Task: estimate the DFT (PBE) result for tetragonal InTe (I4/mcm) (+3% shear strain between [100] and [001]).
Answer: average nearest-neighbor distance 3.042 Å, shortest In–neighbor distance in the first coordination shell 2.858 Å and maximum first-shell bond length around indium 3.700 Å

Q: What does PW91 give for a freestanding sheet of ordered GaSe0.5S0.5 (remark: doubtful)?
A: The CBM depth below vacuum is 4.25 eV.

Task: estimate the HSE06@PBE result for ordered InSe0.75S0.25 (#156) ((0001)-plane biaxial strain: +1.5%).
Answer: calculated lowest direct band-gap energy E_dir 0.797 eV

Q: What does PET-OMat-S (machine-learned potential) give for GeSi5 (#156)?
A: The VRH shear modulus G is 57.99 GPa, the modulus of elasticity (Hill average) is 140.9 GPa, the elastic stiffness constant C11 is 168.2 GPa, the elastic stiffness constant C12 is 44.71 GPa, the elastic stiffness constant C13 is 35.04 GPa and the elastic stiffness constant C33 is 175.9 GPa.

Task: estimate the DFT (PBE) result for CdCuAl4O8 (#216) ((001)-plane biaxial strain: -1%).
Answer: cell volume per atom 10.3 Å³ per atom

Q: What does DFT (PBEsol) give for Al2NP (#160) (+1% uniaxial deformation along [1-100])?
A: The cell volume per atom is 15.0 Å³ per atom.

Task: estimate the CHGNet 0.3.0 (machine-learned potential) result for a sheet of TiTe2 (+2.4% biaxial strain in its plane).
Answer: elastic strain energy 1.516 meV/atom and average in-plane stress (tensile positive) 0.235 N/m

Q: What does PET-OMat-S (machine-learned potential) give for CoPd2Ni3 (#38) ((001)-plane biaxial strain: -2.4%)?
A: The elastic strain energy is 9.817 meV/atom and the ⟨σ∥⟩ (tension positive) is -5.620 GPa.

Task: estimate the MACE-MPA-0 (machine-learned potential) result for Pb2InPO6 (#123).
Answer: min. optical phonon freq. at Γ (imag. as negative) -576.0 cm⁻¹

Q: What does optB88-vdW give for t-hafnium oxide ((001)-plane biaxial strain: +2%)?
A: The calculated lowest direct band-gap energy E_dir is 4.540 eV.
In the lab, unstrained HfO2 (monoclinic, P21/c) shows a smallest direct gap of 5.61 eV (powder, 300 K, diffuse reflectance).

Task: estimate the PBE+D3 result for Si2CGe (#31).
Answer: density of electronic states g(E) within roughly 0.2 eV on either side of the Fermi level 0.128 states/eV per atom

Task: estimate the EAM (force field) result for Fe4CoPt3 (#139) ((001)-plane biaxial strain: +1.2%).
Answer: cell volume per atom 12.3 Å³ per atom

Task: estimate the DFT (PBEsol) result for Cs2AuAlI6 (#123) (remark: doubtful: it includes the strain energy of another functional's geometry).
Answer: ΔHf -1.18 eV atom⁻¹

Q: What does DFT (PBEsol) give for NaCl-type gadolinium bismuthide (+1.6% biaxial strain parallel to (111), zero out-of-plane strain)?
A: The average nearest-neighbor distance is 3.181 Å, the shortest Bi–neighbor distance in the first coordination shell is 3.181 Å and the maximum first-shell bond length around bismuth is 3.181 Å.

Task: estimate the DFT (LDA) result for RbZn4As3 (#123) ((001)-plane biaxial strain: -0.75%).
Answer: elastic strain energy 0.927 meV/atom and ⟨σ∥⟩ (tension positive) -0.826 GPa

Task: estimate the DFT (PBE) result for MnPtAlSn (#216) (lattice parameters set to MnNiAlSn values).
Answer: average nearest-neighbor distance 2.730 Å and average of the 8 shortest interatomic distances from the Pt site 2.730 Å

Task: estimate the SevenNet-l3i5 (machine-learned potential) result for a sheet of LiAlCl4 (on the lattice of LiGaCl4) (remark: without LO-TO splitting).
Answer: highest Γ-point phonon frequency 455 cm⁻¹

Task: estimate the DFT (PBE) result for Dy3V4Ni9C2 (P6/mmm).
Answer: ΔHf -0.13 eV atom⁻¹

Q: What does MACE-MPA-0 (machine-learned potential) give for NbGeO4 (#65)?
A: The cell volume per atom is 11.1 Å³ per atom.

Q: What does DFT (PBEsol) give for ThAu2 (#191) (at 3 GPa)?
A: The cell volume per atom is 21.4 Å³ per atom.
Measurements on ThAu2 (P6/mmm) at ambient pressure find a volume of 22.25 Å³/atom (diffraction).

Q: What does DFT (PBE) give for NaInO (#216)?
A: The elastic stiffness constant C11 is 90.88 GPa, the elastic stiffness constant C12 is 16.42 GPa and the elastic stiffness constant C44 is -19.89 GPa.

Q: What does AM05 give for Ag3Ni3Sn2 (#99) (remark: doubtful: it includes the strain energy of another functional's geometry)?
A: The ΔHf is -0.06 eV atom⁻¹.

Q: What does r2SCAN+SOC give for Mg6CuSb (#38) (remark: doubtful: it includes the strain energy of another functional's geometry)?
A: The ΔHf is -0.02 eV atom⁻¹.

Task: estimate the PBE+D3(BJ) result for rhombohedral molybdenum disulfide (+1.5% biaxial strain parallel to (0001), zero out-of-plane strain).
Answer: calculated VBM–CBM gap 0.72 eV